C18H12CrF6 (P-1): theory against experiment

### Volume
| source | value | notes |
|---|---|---|
| expt. | 10.78 Å³/atom | 293 K, diffraction |
| r2SCAN+rVV10 | 9.68 Å³/atom | calculated |